First-principles data

Crystal; Symmetry; System; Method; Remark; Result; measured
La2Fe2Ni15; R-3m; -; Meep, on r2SCAN; -; "image contrast of the mask's dense lines 93.2 %; reticle-induced offset in best focus between two pitches 13.1 nm"; -
rhombohedral Gd3YO6; R-3, No. 148; -; Boltzmann equation in r2SCAN; -; "ratio of coherence conductivity κ_c to total lattice thermal conductivity κ_L at room temperature (BTE with the r2SCAN functional) 3.70 %; mean relative phonon linewidth at room temperature (BTE, r2SCAN) 1.70 %"; -
trigonal LaAgTe2; P3m1, No. 156; -; r²SCAN; -; bulk elastic modulus 42 GPa; -
orthorhombic MgZr2O5; Cmcm, No. 63; -; r²SCAN; -; "lattice thermal conductivity along the a axis at room temperature from the Boltzmann transport equation with r2SCAN 10.25 W/m-K; lattice contribution to the thermal conductivity along b at room temperature (Boltzmann transport, r2SCAN meta-GGA) 8.14 W/m-K; κ_ph ∥ c (300 K, BTE, r2SCAN) 10.02 W/m-K; κ-weighted median phonon MFP (r2SCAN, BTE, 300 K) 72.5 nm; isotopically pure average lattice thermal conductivity at room temperature (r2SCAN, BTE) 9.53 W/m-K; four-phonon scattering fraction for heat-carrying modes at room temperature from the Boltzmann transport equation with r2SCAN 8.3 %"; -
monoclinic molybdenum sesquisulfide; P2_1/m, No. 11; wavelength: 555, thickness: 200; PBEsol, from the optical spectrum; -; free-carrier plasma frequency ω_p 2.95 eV; -
CaCu4P2; P21/c; (10-1) surface; r²SCAN; -; specific surface energy 0.92 J/m^2; -
monoclinic AgHgSbSe2; P2_1/m, No. 11; (010) facet; r2SCAN+rVV10; -; specific surface energy 0.16 J/m^2; -
trigonal Hg2Tl7; P-3m1, No. 164; -; r²SCAN; -; magnetization M 0.00 μB per atom; -
tetragonal Fe5Al2Si; I4/mmm, No. 139; (100) facet; r²SCAN; -; WF 4.66 eV; -
Ca3MnO4; C2/m; temperature: 300, mass of: Mn, mass: 40.1; Boltzmann equation in the hybrid HSE06, with Mn's mass set to 40.1; without scattering by spins; "κ_ph,b (300 K, HSE06 BTE, modified mass for one atomic species) 5.78 W/m-K; lattice thermal conductivity along the c axis at room temperature (BTE, HSE06) with the atomic mass of one element altered 4.42 W/m-K"; -
orthorhombic La2Te5; Cmcm, No. 63; -; r2SCAN+rVV10; -; magnetization M 0.00 μB per atom; -
tetragonal potassium chromium trifluoride; I4/mcm, No. 140; -; r2SCAN+U; -; "theoretical density 3.35 g cm⁻³; formation energy ΔE_cp relative to the most competing phases 46 meV atom⁻¹"; -
monoclinic HgAu2SiSe3S; Cm, No. 8; -; r2SCAN+rVV10; -; average volume per atom 24.1 A^3/atom; -
monoclinic rhodium diarsenide; P2_1/c, No. 14; temperature: 300; Boltzmann equation in the hybrid HSE06; -; "mean phonon thermal conductivity at room temperature from Boltzmann transport with the HSE06 hybrid functional 33.42 W/m-K; lowest directional lattice thermal conductivity at room temperature from the Boltzmann transport equation with HSE06 28.96 W/m-K; ratio of κ_L along the most conductive direction to that along the least conductive at room temperature (Boltzmann transport, HSE06) 1.24; HSE06-BTE average phonon linewidth normalized by frequency at room temperature 0.20 %; coherence fraction κ_C/κ_L at room temperature (HSE06, BTE) 0.28 %"; -
orthorhombic CsDyZnTe3; Cmcm, No. 63; -; r2SCAN+rVV10; -; average volume per atom 35.4 A^3/atom; volume 35.46 Å³/atom (153 K, diffraction)
CuRuO4; Cmmm; (010) surface; r²SCAN; -; WF 6.78 eV; -
tetragonal LaRu2P2; I4/mmm, No. 139; -; r²SCAN; -; ΔH_f -1.15 eV per atom; -
Pd5Al6; P-3m1; -; r²SCAN; -; electrical resistivity of a square nanowire 8 nm wide at room temperature (r2SCAN) 22.9 μΩ·cm; -
KY(TeO3)2; Pnma; -; r²SCAN; -; average volume per atom 17.6 A^3/atom; volume 17.39 Å³/atom (298 K, diffraction)
orthorhombic Bi2SeS2; Pnma, No. 62; wavelength: 940, thickness: 800, diameter: 10, bias: 2.8, gap: HSE06, bands: hse06; a photodiode's simulation (drift-diffusion, with HSE06's gap and carriers and r2SCAN+rVV10's spectrum); -; "photodiode cut-off frequency 2.72 GHz; QE (λ = 940 nm) 33 %; efficiency-bandwidth product 0.90 GHz; saturation photocurrent density 4983.7 A/cm²"; -
orthorhombic ordered Sn0.5Ge0.5O2; Cmmm, No. 65; -; r2SCAN+rVV10, averaged at 300 K; -; direction-averaged hole mass 1.49 m0; -
trigonal NdNiCl; P-3m1, No. 164; -; r2SCAN+rVV10; -; ΔH_f -1.37 eV per atom; -
orthorhombic Cu2ZnGeSe2S2; Pmn2_1, No. 31; -; the Bethe-Salpeter equation for an X-ray absorption spectrum (on r2SCAN's bands); at one of S's 2 sites; X-ray absorption cross section at the first maximum of the sulfur K edge from the Bethe–Salpeter equation 0.19 Mb; -
tetragonal YPt2Al2; P4/nmm, No. 129; -; r²SCAN; -; average volume per atom 18.2 A^3/atom; -
TbFe2Ge2; I4/mmm; (001) surface; r²SCAN; -; WF 3.03 eV; -
orthorhombic Ba2La2Se5; Cmcm, No. 63; -; r2SCAN+rVV10; -; average volume per atom 33.5 A^3/atom; -
orthorhombic MgAlCrO4; Imma, No. 74; (110) facet; r2SCAN+U; may be polar; specific surface energy 2.02 J/m^2; -
BaGeTeO6; P312; -; r²SCAN; -; average volume per atom 14.7 A^3/atom; -
tetragonal Al2GeSe; P-4m2, No. 115; temperature: 300; r²SCAN; -; "highest principal lattice thermal conductivity (LTC) at room temperature from an r2SCAN phonon BTE calculation 23.52 W/m-K; isotopically pure average lattice thermal conductivity at room temperature (r2SCAN, BTE) 24.22 W/m-K; four-phonon scattering fraction for heat-carrying modes at room temperature from the Boltzmann transport equation with r2SCAN 8.4 %; κ-weighted median phonon MFP (r2SCAN, BTE, 300 K) 107.4 nm; lattice thermal conductivity along the a axis at room temperature from the Boltzmann transport equation with r2SCAN 23.52 W/m-K; lattice contribution to the thermal conductivity along b at room temperature (Boltzmann transport, r2SCAN meta-GGA) 23.52 W/m-K"; -
rhombohedral Sc2AsTe; R-3m, No. 166; -; r²SCAN; -; ΔH_f -1.51 eV per atom; -
trigonal CoNiCuGe2; P3m1, No. 156; -; r²SCAN; -; average volume per atom 13.1 A^3/atom; -
orthorhombic Tl2TiO3; Pnma, No. 62; -; HSE; -; lattice thermal conductivity (LTC) along the highest-LTC direction, HSE06-BTE, 300 K 1.47 W/m-K; -